First-principles data

Q: What does GGA-PBEsol give for hcp Ir?
A: The lattice constant a is 2.722 Å, the lattice constant c is 4.412 Å, the density is 22.55 g/cm³ and the mean distance to the nearest neighbour is 2.708 Å.
Measurements on Ir (cubic, Fm-3m) find a density of 22.5 g/cm³.

Q: What does GGA-PBEsol give for GaAlNP (P3m1) (-1.2% uniaxial strain along [11-20])?
A: The lattice constant a is 3.507 Å, the lattice constant c is 5.823 Å, the density is 3.829 g/cm³, the mean distance to the nearest neighbour is 2.030 Å, the shortest distance from Ga to its first shell of neighbours is 2.084 Å and the longest distance from Ga to its first shell of neighbours is 2.337 Å.

Task: estimate the GGA-PBE result for Si5CGe4 (I-4m2) (+1% biaxial strain in the (001) plane).
Answer: lattice constant a 3.814 Å, lattice constant c 26.71 Å, density 3.786 g/cm³, mean distance to the nearest neighbour 2.308 Å, shortest distance from Ge to its first shell of neighbours 2.379 Å and longest distance from Ge to its first shell of neighbours 2.387 Å

Task: estimate the GGA-PBE result for the cesium sodium gold chloride Cs2NaAuCl6 (I4/mmm, no. 139).
Answer: lattice constant a 7.402 Å, lattice constant c 11.92 Å, density 3.553 g/cm³, mean distance to the nearest neighbour 2.696 Å, shortest distance from Cl to its first shell of neighbours 2.337 Å and longest distance from Cl to its first shell of neighbours 2.612 Å

Task: estimate the r2SCAN+rVV10 result for the tin platinum selenide Sn4PtSe10 (P-3m1, no. 164) (uniaxial [11-20] strain of +3%).
Answer: lattice constant a 3.816 Å, lattice constant c 29.81 Å, density 6.334 g/cm³, mean distance to the nearest neighbour 2.662 Å, shortest distance from Pt to its first shell of neighbours 2.527 Å and longest distance from Pt to its first shell of neighbours 2.554 Å

Task: estimate the GGA-PBEsol result for Na2CoGeO4 (Pmn21, no. 31).
Answer: lattice constant a 6.364 Å, lattice constant b 6.209 Å, lattice constant c 5.354 Å, density 3.792 g/cm³, mean distance to the nearest neighbour 1.911 Å and shortest distance from Ge to its first shell of neighbours 1.763 Å

Q: What does GGA-PBE give for the indium gallium oxide InGaO3 (R32, no. 155) (-1.5% equibiaxial strain in (0001))?
A: The lattice constant a is 5.265 Å, the lattice constant c is 14.31 Å, the density is 6.744 g/cm³, the mean distance to the nearest neighbour is 2.044 Å, the shortest distance from O to its first shell of neighbours is 1.991 Å and the longest distance from O to its first shell of neighbours is 2.100 Å.

Task: estimate the GGA-PBE result for the W-Ag compound W3Ag (P2/m, no. 10) (-0.5% equibiaxial strain in (001)).
Answer: lattice constant a 2.687 Å, lattice constant b 4.528 Å, lattice constant c 5.496 Å, density 16.70 g/cm³, mean distance to the nearest neighbour 2.687 Å and shortest distance from Ag to its first shell of neighbours 2.687 Å

Task: estimate the GGA-PBE result for the manganese nitride MnN (I-4m2, no. 119) (+0.75% equibiaxial strain in (001)).
Answer: lattice constant a 3.057 Å, lattice constant c 4.278 Å, density 5.727 g/cm³, mean distance to the nearest neighbour 1.866 Å, shortest distance from Mn to its first shell of neighbours 1.866 Å and longest distance from Mn to its first shell of neighbours 1.866 Å

Task: estimate the LDA result for the calcium lithium silicide CaLi2Si2 (I4/mmm, no. 139) (pressurized to 6 GPa).
Answer: lattice constant a 3.886 Å, lattice constant c 10.79 Å, density 2.245 g/cm³ and mean distance to the nearest neighbour 2.488 Å

Task: estimate the rev-vdW-DF2 result for Bi2CoNiO6 (P4mm) (-1% uniaxial strain along [001]).
Answer: lattice constant a 3.719 Å, lattice constant c 8.342 Å, density 9.088 g/cm³, mean distance to the nearest neighbour 1.983 Å, shortest distance from Co to its first shell of neighbours 1.831 Å and longest distance from Co to its first shell of neighbours 1.884 Å

Task: estimate the r²SCAN result for the rubidium cadmium antimonide RbCdSb (P4/nmm, no. 129) (-1.2% equibiaxial strain in (001)).
Answer: lattice constant a 4.872 Å, lattice constant c 8.616 Å, density 5.191 g/cm³, mean distance to the nearest neighbour 3.205 Å, shortest distance from Cd to its first shell of neighbours 2.976 Å and longest distance from Cd to its first shell of neighbours 2.976 Å
Experimentally, unstrained RbCdSb (P4/nmm) has a = 4.823 Å (single crystal, 100 K, single-crystal X-ray diffraction).

Q: What does GGA-PBEsol give for Sc2V2PtCu (P4/mmm) (at 8 GPa)?
A: The lattice constant a is 3.007 Å, the lattice constant c is 10.02 Å, the density is 8.260 g/cm³, the mean distance to the nearest neighbour is 2.665 Å, the shortest distance from Cu to its first shell of neighbours is 2.726 Å and the longest distance from Cu to its first shell of neighbours is 3.007 Å.

Q: What does r²SCAN give for 3C-SiC (F-43m, no. 216)?
A: The lattice constant a is 4.355 Å, the density is 3.224 g/cm³ and the mean distance to the nearest neighbour is 1.886 Å.
When it is measured, a = 4.36 Å (3C, 300 K) and the density is 3.2 g/cm³ (3C, 300 K).

Task: estimate the GGA-PBE result for SnSi3Ge4 (P-4m2, no. 115) (uniaxial [001] strain of -1.6%).
Answer: lattice constant a 4.079 Å, lattice constant c 11.33 Å, density 4.348 g/cm³, mean distance to the nearest neighbour 2.462 Å, shortest distance from Ge to its first shell of neighbours 2.436 Å and longest distance from Ge to its first shell of neighbours 2.611 Å

Task: estimate the rev-vdW-DF2 result for the tungsten molybdenum oxide WMoO6 (Pm, no. 6) (+2.4% equibiaxial strain in (001)).
Answer: lattice constant a 3.934 Å, lattice constant b 3.829 Å, lattice constant c 7.067 Å, density 6.046 g/cm³, mean distance to the nearest neighbour 1.793 Å and shortest distance from Mo to its first shell of neighbours 1.680 Å

Q: What does GGA-PBEsol give for the bismuth antimonide Bi3Sb5 (R3m, no. 160) (+1.5% equibiaxial strain in (0001))?
A: The lattice constant a is 8.949 Å, the lattice constant c is 11.16 Å, the density is 7.950 g/cm³, the mean distance to the nearest neighbour is 2.978 Å, the shortest distance from Sb to its first shell of neighbours is 2.941 Å and the longest distance from Sb to its first shell of neighbours is 3.447 Å.

Task: estimate the GGA-PBEsol result for the aluminum antimonide AlSb (Cmcm, no. 63).
Answer: lattice constant a 5.600 Å, lattice constant b 6.312 Å, lattice constant c 5.188 Å, density 5.387 g/cm³, mean distance to the nearest neighbour 2.797 Å and shortest distance from Sb to its first shell of neighbours 2.797 Å
Experimentally, AlSb (cubic, F-43m) has a density of 4.26 g/cm³ (298 K).

Task: estimate the GGA-PBE result for the lithium silver bromide Li4AgBr5 (I4/mmm, no. 139) (pressurized to 0.5 GPa).
Answer: lattice constant a 3.953 Å, lattice constant c 27.94 Å, density 4.071 g/cm³, mean distance to the nearest neighbour 2.718 Å, shortest distance from Br to its first shell of neighbours 2.696 Å and longest distance from Br to its first shell of neighbours 2.944 Å

Q: What does GGA-PBEsol give for Sr2TiSnO6 (I4/m)?
A: The lattice constant a is 5.585 Å, the lattice constant c is 8.030 Å, the density is 5.806 g/cm³ and the mean distance to the nearest neighbour is 2.092 Å.

Q: What does GGA-PBEsol give for a freestanding sheet of hafnium vanadium sulfide HfVS4?
A: The lattice constant a is 3.392 Å, the lattice constant b is 5.890 Å, the mean distance to the nearest neighbour is 2.401 Å, the height between the outermost atoms is 2.961 Å, the shortest distance from S to its first shell of neighbours is 2.379 Å and the longest distance from S to its first shell of neighbours is 2.501 Å.

Task: estimate the GGA-PBE result for HfTi3O8 (P2/m).
Answer: lattice constant a 4.692 Å, lattice constant b 3.048 Å, lattice constant c 9.391 Å, density 5.565 g/cm³, mean distance to the nearest neighbour 1.990 Å and β of the conventional cell 90.15 °

Task: estimate the LDA result for the Hf-Ti compound Hf2Ti7 (Amm2, no. 38).
Answer: lattice constant a 2.849 Å, lattice constant b 13.59 Å, lattice constant c 7.894 Å, density 7.518 g/cm³, mean distance to the nearest neighbour 2.646 Å and shortest distance from Hf to its first shell of neighbours 2.598 Å

Task: estimate the GGA-PBEsol result for the gallium aluminum arsenide Ga3AlAs4 (Pmm2, no. 25) (-2% equibiaxial strain in (100)).
Answer: lattice constant a 4.060 Å, lattice constant b 7.864 Å, lattice constant c 5.543 Å, density 5.028 g/cm³, mean distance to the nearest neighbour 2.420 Å and shortest distance from Ga to its first shell of neighbours 2.418 Å

Q: What does GGA-PBE give for a sheet of NbSe2?
A: The lattice constant a is 3.473 Å, the mean distance to the nearest neighbour is 2.615 Å, the height between the outermost atoms is 3.358 Å, the shortest distance from Se to its first shell of neighbours is 2.615 Å and the longest distance from Se to its first shell of neighbours is 2.615 Å.

Q: What does GGA-PBEsol give for CoVAsP (P3m1, no. 156) (pressurized to 1.5 GPa)?
A: The lattice constant a is 3.293 Å, the lattice constant c is 5.572 Å, the density is 6.848 g/cm³, the mean distance to the nearest neighbour is 2.299 Å and the mean distance from the Co site to its 6 nearest neighbours is 2.278 Å.

Task: estimate the GGA-PBE result for GaAlAs2 (P3m1) (at 0.5 GPa).
Answer: lattice constant a 4.038 Å, lattice constant c 13.29 Å, density 4.364 g/cm³, mean distance to the nearest neighbour 2.476 Å, shortest distance from Al to its first shell of neighbours 2.472 Å and longest distance from Al to its first shell of neighbours 2.485 Å

Task: estimate the GGA-PBE result for AlBP2 (C2/m).
Answer: lattice constant a 10.85 Å, lattice constant b 3.273 Å, lattice constant c 7.234 Å, density 2.807 g/cm³, mean distance to the nearest neighbour 2.008 Å and β of the conventional cell 113.3 °

Q: What does GGA-PBEsol give for cubic perovskite PbSnO3 (Pm-3m)?
A: The lattice constant a is 4.075 Å, the density is 9.174 g/cm³, the mean distance to the nearest neighbour is 2.206 Å, the shortest distance from Sn to its first shell of neighbours is 2.038 Å and the longest distance from Sn to its first shell of neighbours is 2.038 Å.
Measurements on PbSnO3 (phase not stated) find a density of 8.1 g/cm³.

Task: estimate the rev-vdW-DF2 result for Ge8S2Se5Te (Pm, no. 6) (uniaxial [100] strain of +2%).
Answer: lattice constant a 8.933 Å, lattice constant b 3.863 Å, lattice constant c 11.02 Å, density 5.100 g/cm³, mean distance to the nearest neighbour 2.551 Å and shortest distance from Te to its first shell of neighbours 2.749 Å

Task: estimate the GGA-PBE result for β-Si3N4 (P63/m).
Answer: lattice constant a 7.686 Å, lattice constant c 2.934 Å, density 3.104 g/cm³ and mean distance to the nearest neighbour 1.750 Å
Experimentally, it has a = 7.607, c = 2.91 Å (β, ceramic, sintered with BeO addition, X-ray diffraction) and a density of 3.1 g/cm³ (β, ceramic, hot-pressed).

Task: estimate the r²SCAN result for Ga2PSb (R3m, no. 160) (-2% equibiaxial strain in (0001)).
Answer: lattice constant a 4.015 Å, lattice constant c 20.33 Å, density 5.128 g/cm³, mean distance to the nearest neighbour 2.419 Å, shortest distance from Ga to its first shell of neighbours 2.350 Å and longest distance from Ga to its first shell of neighbours 2.648 Å